DFT results

ScZnAsO (space group R-3m) / r²SCAN / energy of formation: -1.84 eV per atom
RbAgGaF5 (space group Pmmm), constrained to the RbKGaF5 lattice / r2SCAN+D4 (remark: without LO-TO splitting) / top optical phonon: 518 cm⁻¹
Sr2CuO3 (space group Immm) / GGA-PBEsol / volume: 14.2 Å³ per atom [lab value: volume 14.54 Å³/atom (diffraction)]
Y2TeSeH2 (space group P-6m2) / r²SCAN / energy of formation: -1.50 eV per atom
LiZnPO4 (space group I-4) / GGA-PBEsol / mean electron mass: 0.53 electron masses
CaMo2O4 (space group I41/amd), +1.2% strain applied along the [100] axis / GGA-PBEsol / volume: 11.4 Å³ per atom
CuAl (space group P4/mmm) / GGA-PBEsol / density of states within about 0.2 eV of the Fermi level: 0.274 states/eV per atom / mean Fermi velocity: 9.670 10⁵ m/s
cubic SrTiO3 (space group Pm-3m) / GGA-PBEsol / mean electronic relative permittivity: 6.308 / long-wavelength refractive index (mean over directions): 2.511 / birefringence (extraordinary less ordinary index): 0.000 [lab value: electronic permittivity 5.2 (perovskite), refractive index 2.2907 (at 1400 nm); SrTiO3 (phase not stated): size of the birefringence 0.001 (single crystal, 99% 18O-substituted, ferroelectric, approximate low-temperature maximum, zero field, rotating analyzer)]
Ba3MgO4 (space group Pm-3m) / r2SCAN+D4 / hole mass (harmonic mean over directions): 0.852 m_e
MnAg2AuS4 (space group I-42m), under biaxial strain of -0.5% in the (001) plane / DFT-LDA / net moment: 0.25 μB per atom
SrAgI5Br (space group P1) / PET-OMAD-S (machine-learned potential) / shear modulus (Hill average): 4.23 GPa / Young's modulus (Hill average): 11.00 GPa / highest zone-centre vibration of the computed cell: 162.2 cm⁻¹ / energy of mixing from SrAgBr6 and SrAgI6 in the P-1 structure: 12.62 meV/atom / Poisson's ratio (Hill average): 0.301 / longitudinal speed of sound in a polycrystal: 1.779 km/s
Pd4AuCu (space group P4/mmm) / PET-MAD-S 1.6 (machine-learned potential) / shear modulus (Hill average): 44.86 GPa / Young's modulus (Hill average): 123.1 GPa / elastic constant C11: 218.6 GPa / elastic constant C12: 112.0 GPa / elastic constant C13: 147.7 GPa / elastic constant C33: 189.3 GPa
wurtzite GaP, under biaxial strain of +2.4% in the (10-10) plane / TASK / calculated band gap: 1.94 eV [lab value: GaP (P63mc): band gap 2.19 eV (nanostructure, film, 10 K, photoluminescence excitation)]
Cs2TlVSe4 (space group I-42m), -1.5% strain applied along the [110] axis / HSE / lowest optical phonon at the zone centre (negative if imaginary): 28.92 cm⁻¹
ferroelectric LiNbO3 (space group R3c), 3 GPa / HSE / calculated band gap: 5.14 eV [lab value: LiNbO3 (R3c) at ambient pressure: optical gap 3.8 eV (single crystal, approximate, absorption edge at 330 nm)]
NbW (space group Pm-3m) / GGA-PBEsol / electron-phonon coupling constant λ: 0.255 / electrons' mean free path at 300 K: 17.75 nm